First-principles data

NbLiSiO5 in Cmme; GGA-PBEsol; cell volume per atom 11 Å3/atom
Cu12Bi11GdCaSr11S36 in Pm; r2SCAN meta-GGA; cell volume per atom 23 Å3/atom
Bi3Pd in Cmce, no spin; r2SCAN meta-GGA; cell volume per atom 27 Å3/atom
Al2Ni6O9 in P-31m; r²SCAN+U; cell volume per atom 9 Å3/atom
Zr2BS MAX phase; r2SCAN meta-GGA; cell volume per atom 17 Å3/atom
HfP2 in Pnma; r2SCAN meta-GGA; cell volume per atom 16 Å3/atom
high-temperature YBO3 in C2/c; r2SCAN meta-GGA; cell volume per atom 12 Å3/atom [measured: YBO3 (Cmcm): volume = 10.89 Å³/atom (diffraction)]
Ta4YC5 in I4/m; r2SCAN meta-GGA; cell volume per atom 12 Å3/atom
SiAsS in P2221; HSE06+D3; cell volume per atom 21 Å3/atom
NaTcO3 in Pn-3; r2SCAN meta-GGA; cell volume per atom 12 Å3/atom
ZrSrN2 in P4/nmm; r2SCAN meta-GGA; cell volume per atom 17 Å3/atom
ZrNiTe2 in P3m1; r2SCAN meta-GGA; cell volume per atom 27 Å3/atom
Pr2O3 in Ia-3; r2SCAN meta-GGA; cell volume per atom 18 Å3/atom [measured: Pr2O3 (P321): volume = 15.40 Å³/atom (diffraction)]
hexagonal FeGe in P6/mmm; r2SCAN meta-GGA; cell volume per atom 15 Å3/atom [measured: FeGe (P213): volume = 12.89 Å³/atom (diffraction)]
ZnMg2O3 in Immm; HSEsol; cell volume per atom 9 Å3/atom
V5TiC3 in C2/m; r²SCAN+rVV10; cell volume per atom 11 Å3/atom
In8Rh7Ru2Ni7Mg8 in P-4m2; r2SCAN meta-GGA; cell volume per atom 15 Å3/atom
Be2BPN4 in P21/c; r2SCAN meta-GGA; cell volume per atom 7 Å3/atom
BeZn2HgTe4 in P-42m; r²SCAN+rVV10; cell volume per atom 28 Å3/atom
Li17N6H in P31m; HSE06 hybrid DFT; cell volume per atom 8 Å3/atom
TlHf12C8Sb8 in R-3m; r2SCAN meta-GGA; cell volume per atom 21 Å3/atom
V2BeBi2O9 in Cmc21; r²SCAN+rVV10; cell volume per atom 12 Å3/atom
SnCoLa2O6 in P21/c; r²SCAN+U; cell volume per atom 13 Å3/atom
CrInCs2F6 in Fm-3m; r2SCAN meta-GGA; cell volume per atom 19 Å3/atom
Hf2Sc3NaN6 in P-3m1; r2SCAN meta-GGA; cell volume per atom 12 Å3/atom
Yb2ScTaO6 in P-1; r2SCAN meta-GGA; cell volume per atom 13 Å3/atom
V2Pd2N in R-3m; r2SCAN meta-GGA; cell volume per atom 12 Å3/atom
ZnAgLiSiO4 in I-4; r2SCAN meta-GGA; cell volume per atom 11 Å3/atom
CuS in R-3m; r2SCAN meta-GGA; cell volume per atom 17 Å3/atom [measured: CuS (P63/mmc): volume = 17.04 Å³/atom (diffraction)]
BaRh2Sn in P63/mmc; r2SCAN meta-GGA; cell volume per atom 25 Å3/atom
Al2ZnTi in P4/mmm; revTPSS; cell volume per atom 15 Å3/atom
BeB2O4 in Cc; r²SCAN+U; cell volume per atom 7 Å3/atom